Co3Si [No. 194] (spin-unpolarized) was studied in PBEsol, where its density of states within about 0.2 eV of the Fermi level equals 1.073 states/eV per atom and its energy relative to the ferromagnetic start equals -17.68 meV per Co atom.
As measured, unstrained HFeO2 (Pnma) has an ordered moment of 3.8 μB (powder, for Fe, quoted from Bocquet and Kennedy). Within PBE, alpha-HFeO2 ((010)-plane biaxial strain: +3%, cell clamped out of plane) is found to have a largest spin moment on one atom of 3.700 μB and a mean in-plane stress, positive in tension of 4.833 GPa.